Computed values

Crystal  Space group  Method  Remark  Formation energy [eV/atom]  expt.
Br2ClP3Zn6  P31m, no. 157  LDA  -  -0.45  -
Ta3Nb3P4N2  P1  GGA-PBEsol  -  -0.89  -
Hf4S4Se3Te  Cm, no. 8  PBE+D3(BJ)  -  -1.44  -
iron selenide (FeSe)  P4/nmm, no. 129  MACE-MPA-0 (machine-learned potential)  doubtful: it includes the strain energy of another functional's geometry  -0.26  formation enthalpy -69 kJ/mol (298 K)
AlAsGaN  P3m1, no. 156  GGA-PBE  -  -0.23  -
As2O6Pb  P-31m, no. 162  GGA-PBE  -  -1.22  -
HgO8Se2Zn  Pm, no. 6  PBE+D3(BJ)  doubtful: it includes the strain energy of another functional's geometry  -0.70  -
Ge3Si2Sn  Cm, no. 8  GGA-PBEsol  -  0.06  -
GeO8SiSn2  P1, no. 1  LDA  -  -1.97  -
hexagonal cesium cadmium bromide  -  GGA-PBE  -  -1.37  formation enthalpy -743 kJ/mol, or -1.54 eV/atom (powder, 298.1 K, solution calorimetry)
GeO8Si2Sn  C2, no. 5  PBE+D3(BJ)  doubtful: it includes the strain energy of another functional's geometry  -2.13  -
Cs4SnTe4  P-43m, no. 215  GGA-PBEsol  -  -0.81  -
CoNiGeSi  P21  r2SCAN+rVV10  doubtful: it includes the strain energy of another functional's geometry  -0.26  -
AlGa2O6Sc  R3, no. 146  GGA-PBEsol  -  -2.64  -
orthorhombic tantalum(V) nitride  -  LDA  doubtful: it includes the strain energy of another functional's geometry  -1.37  formation enthalpy -849.8 kJ/mol, or -1.101 eV/atom (powder, high-temperature oxide melt drop solution calorimetry)
GeMg5  R32, no. 155  SevenNet-l3i5 (machine-learned potential)  -  -0.02  -
rutile vanadium dioxide  -  GGA-PBE  doubtful: it includes the strain energy of another functional's geometry  -2.39  formation enthalpy -713 kJ/mol (tetragonal)
Br6SnZn  R3, no. 146  PET-OMAD-S+D3(BJ) (machine-learned potential)  -  -0.99  -
InSe  R3m  PET-OMat-S+D3(BJ) (machine-learned potential)  -  -0.49  formation enthalpy -118 kJ/mol (rhombohedral, 298 K)
alpha-LiGaO2  R-3m  optB88-vdW  doubtful: it includes the strain energy of another functional's geometry  -2.17  -
indium antimonide-I  -  LDA  -  -0.09  formation enthalpy -30.5 kJ/mol
RuO2  P42/mnm  LDA  doubtful: it includes the strain energy of another functional's geometry  -1.46  formation enthalpy -305 kJ/mol (tetragonal, 298 K)
HfTiSi2  Pmc21  r2SCAN+D3(BJ)-ATM+SOC  doubtful: it includes the strain energy of another functional's geometry  -0.83  -
Au2Cl3Cs2I3  Fmm2, no. 42  LDA  doubtful: it includes the strain energy of another functional's geometry  -1.05  -
Ge2LaNbO8  I-4m2, no. 119  LDA  -  -2.55  -
Al2O3  R-3  BLYP+D3(BJ)  doubtful: it includes the strain energy of another functional's geometry  -3.28  Al2O3 (phase not stated): formation enthalpy -1676 kJ/mol (298.15 K)
Sr6GaBiO2  P4/mmm  GGA-PBE  -  -1.41  -
In3N6ScY2  Pm, no. 6  PET-MAD-S 1.6 (machine-learned potential)  -  -0.98  -
Br2Cl3CsIPb2Rb  Pmm2, no. 25  r²SCAN  -  -1.59  -
ordered Hf0.75Zr0.25S2  P2/m, no. 10  LDA  doubtful: it includes the strain energy of another functional's geometry  -1.69  -
Tl4Al4P4Sb3As  P3m1  PET-MAD-S 1.6 (machine-learned potential)  -  -0.09  -
ordered InSb0.25P0.75  P-43m, no. 215  r²SCAN  -  -0.30  -